Calculated properties

| compound | space group | system | observed | theory | remark | result |
|---|---|---|---|---|---|---|
| HfNbTi2O8 | Cm | -1.6% biaxial strain in the (100) plane | - | DFT-r2SCAN | doubtful | density of states within about 0.4 eV of the Fermi level 0.305 states/eV per atom |
| TaNbO5 | Pmn2_1 | +1% uniaxial strain along [001] | - | PET-MAD-S 1.6 (machine-learned potential) | - | volume 13.9 Å³ per atom |
| PtHg4 | Im-3m | - | volume = 23.67 Å³/atom (diffraction) | RPBE | - | volume 27.0 Å³ per atom |
| Pb3Sn2Se2Te3 | I4mm | -3% uniaxial strain along [110] | - | DFT-PBE | - | lattice constant a 4.440 Å; lattice constant c 32.44 Å; density 7.275 g/cm³; mean distance to the nearest neighbour 3.015 Å; shortest distance from Sn to its first shell of neighbours 3.026 Å; longest distance from Sn to its first shell of neighbours 3.444 Å |
| C2Si | Imm2 | - | - | HSE06@PBE | - | calculated smallest direct gap 2.809 eV |
| K2TaSbO6 | Fm-3m | - | - | MACE-MPA-0 (machine-learned potential) | - | energy of formation -2.26 eV per atom |
| InP | P4/mmm | - | - | vdW-DF-C09 | doubtful | density of states within about 0.2 eV of the Fermi level 0.511 states/eV per atom; mean Fermi velocity 10.49 10⁵ m/s |
| CuSbCl4 | P2/m | - | - | PBE0+D4 | - | calculated smallest direct gap 2.868 eV |
| WMoSe2Te2 | P-6m2 | - | - | PBE+D3(BJ) | - | volume 21.9 Å³ per atom |
| AlScFe2O6 | R3 | - | - | mBJ | - | mean electron mass 5.96 electron masses |
| LiGaO2 | Cmmm | - | - | DFT-PBEsol | without LO-TO splitting | top optical phonon 646 cm⁻¹ |
| AuAgZn6 | R-3m | at 2.5 GPa | - | DFT-PBEsol | - | density of states within about 0.2 eV of the Fermi level 0.170 states/eV per atom |
| rhombohedral LaAlO3 | R-3c | - | band gap = 5.6 eV (single crystal, optical measurement) | revPBE+D3(BJ) | - | calculated smallest direct gap 4.098 eV |
| TaN | I41md | -1% biaxial strain in the (110) plane | - | DFT-r2SCAN | - | energy relative to the unstrained cell 5.446 meV/atom; mean in-plane stress, positive in tension -8.258 GPa |
| VO2 | I4/mmm | - | VO2 (P21/c): volume = 9.79 Å³/atom (diffraction) | SevenNet-l3i5 (machine-learned potential) | - | volume 24.7 Å³ per atom |
| BaSrHf2O6 | Fm-3m | - | - | MACE-MPA-0+D3(BJ) (machine-learned potential) | - | bulk modulus 168 GPa |